Computed values

Task: estimate the r²SCAN result for a V_{O}⁰ center (site 2 of 2) in Pb2NiPtO6 in R3 (40 atoms per supercell) (remark: not the ground state).
Answer: density of states N(E) averaged over approximately EF ± 0.4 eV 0.224 states/eV per atom, spin polarisation in the vicinity of the Fermi level -4.87 %, net spin magnetization integrated over the cell 7.852 μB and maximum site-projected spin moment 1.637 μB

Task: estimate the r²SCAN result for a F_{H} center in perovskite NiLiH3 (1 out of 24).
Answer: ΔE_sub -2.50 eV

Q: What does rVV10 give for PtTa in Pmma?
A: The density of states N(E) averaged over approximately EF ± 0.4 eV is 0.757 states/eV per atom.

Task: estimate the PET-OMat-S+D3(BJ) (machine-learned potential) result for the (100) surface of CdZnS2 in Pmn21 (3.9 Å film).
Answer: surface formation energy 0.48 J m⁻²

Task: estimate the PET-OMat-S (machine-learned potential) result for Zn2Au2Pt3Pd in I4mm.
Answer: isotropic shear modulus μ (Hill approximation) 41.92 GPa, Young's modulus E in the Hill approximation 116.2 GPa, maximum phonon frequency at Γ (simulation cell) 207.2 1/cm, ΔH_mix relative to Pd2AuZn (P4/mmm) and Pt2AuZn (P4/mmm) -0.369 meV atom⁻¹, Hill-averaged Poisson ratio 0.385 and polycrystalline P-wave velocity 3.727 km/s

Q: What does r²SCAN+rVV10 give for PtZr2GeSi in C2/m?
A: The density of states N(E) averaged over approximately EF ± 0.4 eV is 0.434 states/eV per atom.

When CuCaSb (P63/mmc) is measured, the volume is 23.29 Å³/atom (diffraction).
Q: What does MACE-MPA-0 (machine-learned potential) give for CuCaSb in P63/mmc?
A: The mean atomic volume is 23.6 Å^3/atom.

Task: estimate the r²SCAN result for an Ag_{Ni} center in L10 PtNi (1 out of 16).
Answer: ΔE_sub 0.86 eV

Q: What does PBEsol give for a v_{Ir}⁰ center (next to 10 Ir and 2 V) in Ir8V in I4/mmm (V-rich case, periodic cell with 27 atoms)?
A: The defect formation enthalpy ΔHf is 2.44 eV.

Q: What does r²SCAN give for an In_{Zn} center in ZnRhHfSc in P4mm (1 out of 8)?
A: The lattice parameter along the a axis is 3.273 Å, the cell length c is 6.668 Å, the average bond length at the dopant site (8 nearest neighbors) is 2.962 Å and the ΔV/V (per-atom volumes) is 1.758 %.

Q: What does HSE06 give for the (010) surface of Fe2C in Pbcm (7.3 Å film)?
A: The calculated band gap is 0.00 eV.

Task: estimate the PBEsol result for a FeB-type ZrGe(001) slab (5.4 Å thin film).
Answer: density of states N(E) averaged over approximately EF ± 0.2 eV 0.599 states/eV per atom

Q: What does HSE06 give for PtIrSc2 in P4/mmm (remark: doubtful: it includes the strain energy of another functional's geometry)?
A: The heat of formation is -1.29 eV atom⁻¹.

Q: What does HSE06 give for a Sc2Se(100) slab in Pnma (3.6 Å thin film) (remark: doubtful: it includes the strain energy of another functional's geometry)?
A: The surface formation energy is 0.91 J m⁻².

Q: What does PBEsol give for a Zn3Mg3S5Se(010) slab in Cm (5.9 Å thin film)?
A: The electron affinity is 3.31 eV.

Q: What does HSE06 give for a Bi2Mg3(0001) slab in R-3c (8.6 Å thin film)?
A: The valence band maximum below the vacuum level is 4.47 eV.

Task: estimate the r²SCAN-L result for an I_{Se} center (next to 1 Ba, 3 Sn and 2 Sr) in Sn2SrBaSe4 in P2/m (1 out of 16) (remark: doubtful: it includes the strain energy of another functional's geometry).
Answer: ΔE_sub 0.90 eV

Task: estimate the r²SCAN result for a Si_{As} center in AsOF in Cc (1 out of 12).
Answer: net spin magnetization integrated over the cell 1 μB

Task: estimate the HSE06 result for Cu3AsS2Se2 in Fmm2.
Answer: density of states N(E) averaged over approximately EF ± 0.4 eV 0.066 states/eV per atom

Q: What does r²SCAN+SOC give for In3WTi4 in P4/mmm?
A: The density of states N(E) averaged over approximately EF ± 0.4 eV is 0.706 states/eV per atom.

Task: estimate the PBEsol result for Mo3WGe5Si3 in P4mm.
Answer: density of states N(E) averaged over approximately EF ± 0.4 eV 0.208 states/eV per atom

Task: estimate the DD-RSH-CAM result for MnYGeO5 in P-1.
Answer: calculated largest Eg near the Fermi energy 5.237 eV, calculated occupied-unoccupied gap 5.237 eV and maximum site-projected spin moment 3.561 μB

Task: estimate the HSE06 result for HfTi2AlN in Cmcm (remark: doubtful: it includes the strain energy of another functional's geometry).
Answer: heat of formation -1.05 eV atom⁻¹

Q: What does PBEsol give for PtCaSr in F-43m?
A: The calculated occupied-unoccupied gap is 0.000 eV.

Q: What does HSE06 give for an Al_{Sc}⁰ center in Al6TiSc in P4/mmm (relative to the pure elements, supercell of 32 atoms) (remark: doubtful: it includes the strain energy of another functional's geometry)?
A: The defect formation enthalpy ΔHf is 2.78 eV.

Q: What does r²SCAN50 give for Ba2SiSe2S3 in Cm (remark: doubtful: it includes the strain energy of another functional's geometry)?
A: The ΔH_mix relative to Ba2SiSe5 (Cm) and Ba2SiS5 (Cm) is -19.54 meV atom⁻¹.

Q: What does PBEsol give for a Sc7Y3(110) slab in C2/m (9.0 Å thin film)?
A: The density of states N(E) averaged over approximately EF ± 0.2 eV is 2.169 states/eV per atom.

Q: What does SevenNet-l3i5 (machine-learned potential) give for SnInLa3CaGe4 in Pm?
A: The mean atomic volume is 26.1 Å^3/atom.

Task: estimate the r²SCAN+rVV10 result for a MnLiF4(010) slab in P21/c (4.6 Å thin film).
Answer: electron affinity 5.20 eV

Task: estimate the r²SCAN result for a Sr_{La} center in ScLaC in Pmmn (1 out of 12).
Answer: density of states N(E) averaged over approximately EF ± 0.4 eV 0.776 states/eV per atom

Q: What does r²SCAN give for a Cr_{Ti} center in AlTi2C MAX phase (1 out of 16)?
A: The density of states N(E) averaged over approximately EF ± 0.4 eV is 0.397 states/eV per atom.

Q: What does MACE-MPA-0 (machine-learned potential) give for a V_{Si}⁰ center (site 3 of 5) in Ge11Si5 in Cm (Ge-rich case, periodic cell with 48 atoms)?
A: The defect formation enthalpy ΔHf is 2.18 eV.